Simulation summary

At the r2SCAN level, tetragonal Ni<sub>5</sub>Pd<sub>4</sub> [No. 139] shows a volume per atom of 12.7 A^3/atom. According to r2SCAN, rhombohedral SrNi<sub>4</sub>O<sub>8</sub> [No. 166] has a volume per atom of 12.7 A^3/atom. According to r2SCAN, ScVP [Pnma] has a volume per atom of 15.2 A^3/atom. According to HSE06+D3, rhombohedral PbSb<sub>2</sub>Te<sub>4</sub> [No. 166] has a volume per atom of 31.1 A^3/atom. According to r2SCAN, trigonal K<sub>3</sub>V<sub>3</sub>O<sub>8</sub> [No. 164] has a volume per atom of 14.4 A^3/atom. At the r2SCAN level, MnO(SeO4) [C2/c] shows a volume per atom of 12.0 A^3/atom. According to r2SCAN+rVV10, tetragonal SrRh<sub>4</sub>Sb<sub>2</sub> [No. 140] has a volume per atom of 19.1 A^3/atom. At the rev-vdW-DF2 level, KSbP2Se6 [P21] shows a volume per atom of 27.2 A^3/atom. Experiment gives KSbP2Se6 (P21) a volume of 27.52 Å³/atom (diffraction). At the r2SCAN level, cubic GaV<sub>4</sub>Se<sub>8</sub> shows a volume per atom of 20.4 A^3/atom. Measurements on it find a volume of 20.02 Å³/atom (diffraction). According to r2SCANh, rhombohedral Ag<sub>2</sub>Ta<sub>4</sub>O<sub>11</sub> [No. 167] has a volume per atom of 12.0 A^3/atom. According to PBEsol, orthorhombic Tb<sub>2</sub>GeSi [No. 38] has a volume per atom of 21.7 A^3/atom. At the r2SCAN level, tetragonal Pb<sub>2</sub>OSe [No. 129] shows a volume per atom of 26.9 A^3/atom.